Computed values

| Compound | Space group | Case | Method | Remark | Result | measured |
|---|---|---|---|---|---|---|
| Ta6W5Co | Immm | - | PBEsol | - | volume 16.1 Å^3/atom | - |
| Ag<sub>3</sub>TlGa<sub>2</sub>Te<sub>6</sub> | I-4 | - | PBEsol | - | ΔH<sub>f</sub> -0.17 eV per atom | - |
| Fe<sub>2</sub>Mn<sub>2</sub>Pd<sub>3</sub> | R3m | - | HSE06 | not the ground state | computed bandgap 0.00 eV | - |
| HfNb2Cr2N5 | Imm2 | - | r2SCAN | - | magnetic moment per atom 0.42 μB per atom | - |
| PdSnS | Pca21 | - | LAK | - | computed minimum direct band gap 0.547 eV | - |
| NiAgIr6 | P4/mmm | - | PBEsol | - | ΔH<sub>f</sub> 0.30 eV per atom | - |
| AlB<sub>3</sub>N<sub>2</sub>P<sub>2</sub> | - | 2D slab | HSE06 | - | computed bandgap 2.72 eV | - |
| C6H6S6 | P21/c | at 4.5 GPa | TASK | - | average electron effective mass 1.40 m_e | - |
| PdCu<sub>2</sub>Si | Amm2 | - | PET-OMat-S (machine-learned potential) | - | G<sub>Hill</sub> 47.69 GPa; Hill Young's modulus E<sub>H</sub> 128.9 GPa; total-energy difference E − E_I4/mmm 11.88 meV atom⁻¹; Poisson's ratio (Voigt–Reuss–Hill average) 0.351; longitudinal sound speed in the polycrystalline material 4.998 km/s; polycrystalline shear wave velocity 2.393 km/s | - |
| In<sub>2</sub>GaAlO<sub>6</sub> | Cm | (010) plane strained biaxially by +0.5% | PBE0@PBE | - | computed minimum direct band gap 4.195 eV | - |
| Zn<sub>2</sub>Hg<sub>2</sub>SeTe<sub>3</sub> | P3m1 | - | HSE06 | - | computed bandgap 0.39 eV | - |
| GaAl<sub>4</sub>P<sub>4</sub>As | I-4 | - | r2SCAN | - | polycrystalline shear wave velocity 4.159 km/s; Θ<sub>D</sub> (elastic) 499.3 K | - |
| KAg3CdC6N6 | P312 | +1.5% biaxial strain in the (0001) plane, other dimensions held | r2SCAN | - | harmonic average of the effective mass of holes over crystal directions 0.964 m_e; elastic strain energy 0.508 meV atom⁻¹; direction-averaged in-plane stress σ<sub>ip</sub> (positive for tension) 0.531 GPa | - |
| PbBi2Te2Se2 | P2/m | -3% uniaxial strain along [100] | N12-SX | - | computed bandgap 0.65 eV | - |
| CuGe<sub>2</sub>P<sub>3</sub> | Imm2 | - | PBEsol | - | volume 19.0 Å^3/atom | - |
| Zr<sub>4</sub>C<sub>2</sub>PSe | P-6m2 | - | HSE06 | - | bulk modulus B<sub>0</sub> 175 GPa | - |
| Hf<sub>2</sub>ZrNbS<sub>8</sub> | P3m1 | uniaxial strain ε = +0.8% along [1-100] | optB88-vdW | - | near-Fermi-level density of states (DOS, window half-width ≈ 0.4 eV) 0.238 states/eV per atom | - |
| Pb<sub>2</sub>Lu<sub>2</sub>ZnW<sub>2</sub>O<sub>12</sub> | R-3 | same cell size and shape as Pb<sub>2</sub>La<sub>2</sub>ZnW<sub>2</sub>O<sub>12</sub> | PBEsol | - | mean NN distance 2.038 angstrom; average distance from the Lu site to its 9 nearest neighbors 2.478 angstrom | - |
| Hf3Cr2C4N | R3m | - | MACE-MPA-0 (machine-learned potential) | - | bulk modulus B<sub>0</sub> 242 GPa | - |
| Al<sub>5</sub>As<sub>4</sub>Bi | I-4 | - | PBEsol | - | computed bandgap 1.16 eV | - |
| Ti<sub>4</sub>MoGa | P4/mcc | - | WC | - | computed bandgap 0.00 eV | - |
| URuSb2 | P4/nmm | - | MS0 | doubtful | volume 21.3 Å^3/atom | - |
| MgHf3C | Pm-3m | - | LDA | doubtful: it includes the strain energy of another functional's geometry | ΔH<sub>f</sub> -0.33 eV per atom | - |
| InS (indium monosulfide) | Pnnm | under uniaxial strain of +3% in the [100] direction, other dimensions fixed | LDA | - | computed bandgap 1.65 eV | unstrained InS (orthorhombic, Pnnm): band gap 2.11 eV (single crystal, 10 K, optical absorption) |
| alpha-cristobalite GeO2 | P41212 | - | PBEsol | - | average electron effective mass 0.45 m_e | - |
| In<sub>2</sub>Ga<sub>3</sub>As<sub>3</sub>Sb<sub>2</sub> | R3m | uniaxial strain ε = +0.75% along [0001] | r2SCAN | - | elastic strain energy 0.483 meV atom⁻¹; σ<sub>uniaxial</sub> (tensile > 0) 0.788 GPa | - |
| YSc<sub>2</sub>Hf<sub>3</sub>N<sub>6</sub> | C2/m | (010) plane strained biaxially by +1% | r2SCAN | - | volume 12.1 Å^3/atom | - |
| Pb4SSeTe2 | #74 | - | HSE06 | - | computed bandgap 0.99 eV | - |
| high-pressure orthorhombic iron tetraphosphide | - | - | r2SCAN | - | average electron effective mass 0.61 m_e | - |
| Sn<sub>4</sub>ZnSeTe<sub>4</sub> | R3m | same cell size and shape as Pb<sub>4</sub>ZnSeTe<sub>4</sub> | HSEsol | doubtful: a control may not isolate what it is meant to, or may not be quite as described | computed minimum direct band gap 0.753 eV | - |
| NaCl-type hafnium carbide | - | - | PBEsol | - | Poisson's ratio (Voigt–Reuss–Hill average) 0.195; longitudinal sound speed in the polycrystalline material 6.306 km/s; polycrystalline shear wave velocity 3.880 km/s; Θ<sub>D</sub> (elastic) 553.0 K | Poisson's ratio 0.166 (ceramic), Debye temperature 549 K (calorimetric, per gram-atom basis, average or preferred value, low-temperature heat capacity) |
| Ni3Fe | I4/mmm | on the lattice of Ni3Sn | HSE06 | - | magnetic moment per atom 1.45 μB per atom | unstrained Ni3Fe (Cu3Au type, Pm-3m): saturation moment per atom 1.2 μB (0 K, ordered state) |